{"compound": "B1 lithium chloride", "method": "PET-OMAD-S (machine-learned potential)", "isotropic aggregate VP [km s⁻¹]": 5.483, "transverse acoustic velocity vT in polycrystalline form [km s⁻¹]": 3.283, "Debye temperature from elastic constants [K]": 427.1, "measured": "longitudinal speed of sound 5.26 km/s (NaCl structure, polycrystal, derived from elastic constants and density, VRH average), transverse speed of sound 3.058 km/s (298 K), Debye temperature 420 K (from measurements near half the Debye temperature)"}
{"compound": "CsCl-type MoTa", "method": "PBEsol", "isotropic aggregate VP [km s⁻¹]": 5.098, "transverse acoustic velocity vT in polycrystalline form [km s⁻¹]": 2.504, "Debye temperature from elastic constants [K]": 329.9}
{"compound": "bcc niobium metal", "system": "under 3 GPa pressure", "method": "PET-OMAD-S (machine-learned potential)", "isotropic aggregate VP [km s⁻¹]": 4.590, "transverse acoustic velocity vT in polycrystalline form [km s⁻¹]": 1.622, "Debye temperature from elastic constants [K]": 212.6, "measured": "Nb (Im-3m) at ambient pressure: longitudinal speed of sound 4.92 km/s (polycrystal, 293 K), transverse speed of sound 2.076 km/s (298 K, quasi-isotropic), Debye temperature 281 K (bulk value)"}
{"compound": "β-tin monotelluride", "system": "under 1.5 GPa pressure", "method": "PET-OMAD-S (machine-learned potential)", "isotropic aggregate VP [km s⁻¹]": 3.401, "transverse acoustic velocity vT in polycrystalline form [km s⁻¹]": 1.798, "Debye temperature from elastic constants [K]": 192.6, "measured": "SnTe (Fm-3m) at ambient pressure: longitudinal speed of sound 3005 m/s, transverse speed of sound 1838 m/s, or 1.838 km/s; SnTe (cubic, Fm-3m) at ambient pressure: Debye temperature 132 K"}
{"compound": "antiperovskite InSc3C", "method": "PET-OMAD-S (machine-learned potential)", "isotropic aggregate VP [km s⁻¹]": 6.586, "transverse acoustic velocity vT in polycrystalline form [km s⁻¹]": 4.108, "Debye temperature from elastic constants [K]": 511.8}
{"compound": "B4P3N", "space_group": "Cm", "method": "PET-OMAD-S (machine-learned potential)", "isotropic aggregate VP [km s⁻¹]": 11.13, "transverse acoustic velocity vT in polycrystalline form [km s⁻¹]": 6.853, "Debye temperature from elastic constants [K]": 1041}
{"compound": "2H-SiC", "space_group": "P63mc", "system": "-1.6% biaxial strain in the (11-20) plane", "method": "PBEsol", "isotropic aggregate VP [km s⁻¹]": 12.25, "transverse acoustic velocity vT in polycrystalline form [km s⁻¹]": 7.539, "Debye temperature from elastic constants [K]": 1147, "measured": "unstrained SiC (phase not stated): longitudinal speed of sound 11.6 km/s, transverse speed of sound 7.27 km/s (approximate), Debye temperature 1200 K (298 K)"}
{"compound": "cubic dimagnesium germanide", "system": "under 3 GPa pressure", "method": "PBEsol", "isotropic aggregate VP [km s⁻¹]": 6.234, "transverse acoustic velocity vT in polycrystalline form [km s⁻¹]": 3.798, "Debye temperature from elastic constants [K]": 457.1, "measured": "Mg2Ge (Fm-3m) at ambient pressure: Debye temperature 492 K (single crystal, from elastic constants)"}